Calculated properties

According to vdW-DF-C09, SnMgO2 (P4mm) has a formation energy of -1.97 eV/atom.
According to revPBE, SrYCo4C4 (F222) has a formation energy of -0.07 eV/atom.
At the r2SCAN level, a sheet of MnBi2Te4 shows an electron affinity of 4.00 eV.
At the PET-MAD-S 1.6 (machine-learned potential) level, silver aluminium telluride (AgAlTe2) (R-3m) shows a formation energy of -0.30 eV/atom.
According to PET-OMat-S (machine-learned potential), chalcopyrite silver indium diselenide (+1% equibiaxial strain in (001)) (remark: without LO-TO splitting) has a highest zone-center phonon of 191 cm-1. Measurements on unstrained AgInSe2 (I-42d) find a highest zone-centre phonon of 219 cm⁻¹ (single crystal, polarised far-infrared reflectivity at room temperature).
At the PBEsol level, Be5Pd (F-43m) (biaxially strained by +1% in the (110) plane, cell otherwise fixed) shows a density of states within about 0.2 eV of the Fermi level of 0.151 states/eV per atom.
According to PBEsol, D022-ordered Ni3Cr (remark: not the ground state) has a density of 8.998 g/cm³, a mean distance to the nearest neighbour of 2.443 Å, a lattice constant a of 3.455 Å, a lattice constant c of 7.051 Å and a mean distance from the Cr site to its 12 nearest neighbours of 2.460 Å.
At the r2SCAN level, Cd2SeTe (Cm) shows a volume of 31.9 Å³/atom.
At the PW91 level, a sheet of WTe2 (+1.6% uniaxial strain in its plane, at right angles to a shortest lattice vector) shows an electron affinity of 3.82 eV.
According to PBE, Ge3C (P3m1) (biaxially strained by +1.6% in the (0001) plane, cell otherwise fixed) (remark: doubtful) has a mean Fermi velocity of 4.141 10⁵ m/s.
At the rev-vdW-DF2 level, WMo3S2Te6 (Imm2) (-1.5% [100] uniaxial strain) shows a lattice constant a of 3.384 Å, a lattice constant b of 27.78 Å, a lattice constant c of 5.971 Å, a density of 7.699 g/cm³, a mean distance to the nearest neighbour of 2.619 Å and a shortest distance from S to its first shell of neighbours of 2.431 Å.
At the PBEsol level, WZ gallium(III) arsenide (+3.6% [0001] uniaxial strain) shows a lowest optical phonon at the zone centre (negative if imaginary) of 60.15 cm⁻¹.